Computed values

| compound | symmetry | system | lab value | functional | remark | result |
|---|---|---|---|---|---|---|
| copper | - | - | bulk modulus = 140 GPa (fcc) | EAM (force field) | - | incompressibility 139 GPa |
| orthorhombic BaSrF2Cl2 | Imma | - | - | r²SCAN | - | V/N 21.7 Å3/atom |
| hexagonal CuIn2SnO6 | P-6m2 | - | - | r²SCAN | - | magnetic moment 0.12 Bohr magnetons per atom |
| rhombohedral MnPd | R-3m | - | MnPd (CuAuI type, P4/mmm): ordered moment = 4.4 μB (for Mn, 298 K, neutron diffraction) | PBE | not the ground state | density of states within about 0.2 eV of the Fermi energy 0.727 states/eV per atom; Fermi-surface average of v_F 4.780 10⁵ m/s; spin polarisation in the vicinity of the Fermi level -53.23 %; largest local magnetic moment (spin contribution) 3.666 μ_B |
| rhombohedral ordered In0.6Ga0.4As | R3m | biaxially strained by +1.6% in the (11-20) plane | - | LDA | - | elastic strain energy 4.938 meV atom⁻¹; direction-averaged in-plane stress σ_ip (positive for tension) 1.944 GPa |
| h-boron nitride | P6_3/mmc | [0001] axis strained uniaxially by +2% | BN (hexagonal (h-BN), P63/mmc): smallest direct gap = 6.45 eV (film, doped, 300 K, photocurrent excitation spectroscopy) | HSE06 | - | calculated direct band gap 4.946 eV |
| Hf5AlSiC3 | R3m | - | - | SevenNet-l3i5 (machine-learned potential) | - | V/N 15.6 Å3/atom |
| NbMoSe4 | - | 2D form, ε_biax = -0.8% in plane | - | LDA (VWN) | - | density of states within about 0.2 eV of the Fermi energy 0.710 states/eV per atom |
| trigonal Ge2SbAsTe5 | P3m1 | -2.4% strain along the [1-100] axis, no transverse cell relaxation | - | LDA | doubtful: the gap is so narrow that the bands may be crossed or inverted | calculated direct band gap 0.124 eV |
| tetragonal dimanganese silicate | I-42m | - | - | PET-OMat-S (machine-learned potential) | not the ground state; without LO-TO splitting | highest optical phonon frequency at Γ 864 cm^-1 |
| cubic perovskite SrNbO3 | Pm-3m | - | - | PET-OMat-S (machine-learned potential) | - | longitudinal wave speed c_L in a polycrystal 6.881 km/s; transverse elastic wave velocity in the polycrystal 3.583 km/s; Θ_D (elastic) 499.2 K |
| aluminium antimonide | - | - | volume = 28.86 Å³/atom (diffraction) | PBEsol | - | V/N 29.1 Å3/atom |
| rhombohedral ordered MgS0.5Se0.5 | R-3m | biaxially strained by +1.2% in the (11-20) plane | - | PBEsol | - | V/N 19.1 Å3/atom |
| rhombohedral In6AlP3Sb4 | R3m | - | - | PBEsol | - | calculated E_gap 0.00 eV |
| orthorhombic WAl2B2 | Imm2 | - | - | PBE | doubtful: it includes the strain energy of another functional's geometry | E_f 0.12 eV per atom |
| trigonal MgCd2SeTe2 | P3m1 | [1-100] axis strained uniaxially by -2.4% | - | PBEsol | - | lowest Γ-point phonon frequency excluding acoustic modes (imaginary reported as negative) 25.43 cm^-1 |
| orthorhombic Li12Bi4SO11 | Amm2 | lattice parameters set to Li12Au4SO11 values | - | PBEsol | - | ⟨d_NN⟩ 1.928 angstrom; average of the 4 shortest interatomic distances from the Bi site 2.252 angstrom |
| gallium monoarsenide | - | - | highest zone-centre phonon = 269 cm⁻¹ (far-infrared ellipsometry) | bond-order (force field) | without LO-TO splitting | highest optical phonon frequency at Γ 305 cm^-1 |
| monoclinic GaAl2As3 | Cm | Cm chemical order, 39% hetero-pairs | - | r²SCAN | - | reciprocal of the direction-averaged inverse hole effective mass 0.223 m₀ |
| monoclinic VPtTe4 | P2/m | at a pressure of 8 GPa | - | PBEsol | - | V/N 22.2 Å3/atom |
| MgCd2S2Se | P3m1 | - | - | MACE-MPA-0 (machine-learned potential) | - | E_f -0.86 eV per atom |
| AsScSeTe2 | R3m | - | - | GW (G₀W₀@PBE) | - | calculated E_gap 0.46 eV |
| NaNbO3 | Amm2 | -3% uniaxial strain along [010], other dimensions held | unstrained NaNbO3 (Pbcm): band gap = 3.4 eV (approximate typical value) | HSE06@PBE | - | calculated E_gap 3.88 eV |
| monoclinic ordered Sb2S1.5Te1.5 | C2/m | - | - | r2SCAN+rVV10 | - | V/N 29.3 Å3/atom |
| CdInAlO4 | R3m | - | - | PBEsol | - | reciprocal of the direction-averaged inverse hole effective mass 2.610 m₀; Voigt–Reuss–Hill shear modulus 38.63 GPa; Young's modulus (Voigt–Reuss–Hill average) 107.3 GPa; elastic stiffness c11 216.3 GPa; elastic stiffness c12 119.9 GPa |
| monoclinic Cd4SSeTe2 | Pm | - | - | PBE+D3 | - | conduction-band effective mass 0.05 m₀ |
| cuprite (red copper oxide) | - | - | formation enthalpy = -173.1 kJ/mol (298.15 K) | PBE | doubtful | E_f -0.42 eV per atom |
| monoclinic zinc diphosphide | - | - | hole mass = 4.27 m_e (along a, exciton reflectivity and transmission spectra) | TASK | - | reciprocal of the direction-averaged inverse hole effective mass 0.375 m₀ |
| rhombohedral ordered Sn0.25Ge0.75 | R3m | [11-20] axis strained uniaxially by -0.5% | - | r²SCAN | - | calculated E_gap 0.00 eV |
| orthorhombic NiW | Pmm2 | biaxially strained by -1.5% in the (001) plane | - | PBEsol | - | density of states within about 0.2 eV of the Fermi energy 0.902 states/eV per atom; elastic strain energy 7.718 meV atom⁻¹; direction-averaged in-plane stress σ_ip (positive for tension) -6.030 GPa |
| cubic tungsten(IV) oxide | Fm-3m | at a pressure of 6 GPa | - | MACE-MPA-0 (machine-learned potential) | - | lowest Γ-point phonon frequency excluding acoustic modes (imaginary reported as negative) 299.0 cm^-1 |
| rocksalt lanthanum monosulphide | Fm-3m | - | volume = 24.24 Å³/atom (diffraction) | PBEsol | - | V/N 24.5 Å3/atom |